Simulation summary

## MnVC2 (P-6m2), (11-20) surface, 6.7 Å film
PET-OMat-S (machine-learned potential) results
surface energy: 3.07 J m⁻²

## orthorhombic PdRb<sub>2</sub>Te<sub>2</sub> (Immm)
DFT-LDA results
computed band-gap energy: 0.50 eV

## Pd (Fm-3m), (110) surface, 5.5 Å film
GGA-PBEsol results
work function φ: 5.07 eV
experimental value: work function = 5.2 eV ((110) face)

## Y2Al3As2 (C2/m)
GGA-PBEsol results
mean atomic volume: 19.7 Å3/atom

## pyrite-type OsS<sub>2</sub>
GGA-PBEsol results
formation energy: -0.51 eV atom⁻¹
experimental value: formation enthalpy = -34.9 kcal/mol, or -0.504 eV/atom (298 K)

## monoclinic Sn<sub>2</sub>Pb<sub>2</sub>S<sub>2</sub>TeSe (Pm)
GGA-PBEsol results
density: 7.091 g/cm³
mean distance to the closest neighbouring atom: 2.906 Å
Se–neighbour distance averaged over the 6 closest atoms: 3.047 Å
Te–neighbour distance averaged over the 6 closest atoms: 3.111 Å

## orthorhombic YLaO<sub>2</sub>I<sub>2</sub> (Imma)
r2SCAN+rVV10 results
Hill shear modulus: 23.38 GPa
VRH Young's modulus: 57.12 GPa
highest Γ-point phonon frequency of the simulation cell: 554.9 cm⁻¹
LaOI–YOI mixing energy (P4/nmm endmembers as reference): 12.20 meV per atom
Poisson's ratio (Voigt–Reuss–Hill average): 0.222

## hexagonal SbVSe<sub>4</sub> (P-6m2), point defect W<sub>V</sub>, substituted fraction x = 1/4
DFT-LDA results
remark: doubtful: it includes the strain energy of another functional's geometry
substitution energy E<sub>sub</sub>: 0.50 eV

## tetragonal V<sub>2</sub>CO<sub>2</sub> (I-4m2), sheet, 1 layer thick
DFT-LDA results
work function φ: 5.82 eV

## rhombohedral TaS<sub>2</sub> (R-3m)
PET-OMat-S (machine-learned potential) results
remark: doubtful: it includes the strain energy of another functional's geometry
formation energy: -1.02 eV atom⁻¹
experimental value: TaS2 (P63/mmc): formation enthalpy = -354 kJ/mol (powder, Kubaschewski's thermochemical tables)

## rock-salt KCl (Fm-3m), Se substituting for Cl, 1 in 16
GGA-PBEsol results
substitution energy E<sub>sub</sub>: 3.62 eV

## 6H-ZnS (P6<sub>3</sub>mc), point defect As<sub>S</sub> (site 2 of 3), substituted fraction x = 1/18
PET-OMAD-S (machine-learned potential) results
substitution energy E<sub>sub</sub>: 2.46 eV

## monoclinic Ge<sub>2</sub>Sb<sub>2</sub>Se<sub>3</sub>S<sub>2</sub> (Cm)
DFT-LDA results
remark: doubtful: the cell and its end members may not have kept one structure
Ge<sub>2</sub>Sb<sub>2</sub>Se<sub>5</sub>–Ge<sub>2</sub>Sb<sub>2</sub>S<sub>5</sub> mixing energy (Cm endmembers as reference): 8.063 meV per atom

## trigonal CrMo<sub>3</sub>S<sub>4</sub>Se<sub>4</sub> (P3m1), point defect Sb<sub>Mo</sub> (next to 6 S), substituted fraction x = 1/9
GGA-PBE results
remark: doubtful: it includes the strain energy of another functional's geometry
substitution energy E<sub>sub</sub>: 4.98 eV

## monoclinic ordered AlAs<sub>0.75</sub>Sb<sub>0.25</sub> (Cm), (0 1 0) surface plane, 6.2 Å slab
GGA-PBEsol results
surface energy: 0.77 J m⁻²

## rhombohedral Ge<sub>3</sub>C (R3m)
r²SCAN results
remark: doubtful: it includes the strain energy of another functional's geometry
formation energy: 0.57 eV atom⁻¹

## monoclinic ordered Pt<sub>2</sub>Ge<sub>0.5</sub>Si<sub>0.5</sub> (C2/m), point defect Va<sub>Si</sub><sup>×</sup>, 24-atom simulation cell, with respect to the elemental phases
PET-OMAD-S (machine-learned potential) results
E<sub>f</sub>: 3.37 eV

## TiVSi4 (Amm2)
rVV10 results
remark: doubtful: it includes the strain energy of another functional's geometry
formation energy: -0.28 eV atom⁻¹

## CuSn, (10-10) film, thickness of about 7 Å, with substitution of the outermost Sn by Al
GGA-PBE results
density of electronic states g(E) within roughly 0.2 eV on either side of the Fermi level: 0.439 states/eV per atom

## InGa4Sb5 (R3m), (11-20) surface, 8.9 Å film
PBE+D3(BJ) results
ionization potential: 4.45 eV

## orthorhombic FeMgF<sub>4</sub> (Cmmm), (1 0 0) surface plane, 6.7 Å slab
PET-OMat-S (machine-learned potential) results
surface energy: 0.54 J m⁻²

## cubic W<sub>2</sub>Zr (Fd-3m), point defect Va<sub>Zr</sub><sup>×</sup>, 24-atom host supercell
GGA-PBE results
density of electronic states g(E) within roughly 0.4 eV on either side of the Fermi level: 0.771 states/eV per atom

## Cd6SeSTe4 (#143)
Stillinger-Weber (force field) results
mean atomic volume: 31.2 Å3/atom

## monoclinic NiPtGeSi (P2<sub>1</sub>/m)
PW91 results
density of electronic states g(E) within roughly 0.2 eV on either side of the Fermi level: 0.343 states/eV per atom